First-principles data

compound, space group, case, functional, theoretical minimum direct band gap [eV], experiment
beta-Ca₃Al₂N₄, -, -2% [001] uniaxial strain, PBEsol, 2.330, -
Bi₂Se₂Te, -, free-standing 2D crystal, HSE06, 1.939, -
HfTi3O8, C2/m, +3% uniaxial strain along [010], GLLB-SC, 3.945, -
LuAlN2, I41/amd, on the lattice of YAlN2, PBEsol, 1.106, -
LiCdPO₄, No. 62, -2.25% [100] uniaxial strain, PBE, 3.515, -
calcium nitride fluoride, No. 164, -, HSE06@PBE, 2.547, -
α-cristobalite-like carbon dioxide, -, -, GW (G₀W₀@PBE), 9.823, -
ZrTi₃O₈, No. 115, -1.2% equibiaxial strain in (001), GFN1-xTB (tight binding), 1.697, -
HfSiC₂, No. 186, -0.8% equibiaxial strain in (0001), optB88-vdW, 0.972, -
Si₇Ge, No. 215, +1.2% equibiaxial strain in (001), GW (G₀W₀@PBE), 0.769, -
β-quartz germania, -, -, LDA, 3.161, "GeO2 (rutile, P42/mnm): band gap 4.68 eV (10 K, optical absorption)"
CdSbAlS₄, No. 82, under an applied pressure of 1.5 GPa, PBEsol, 1.294, -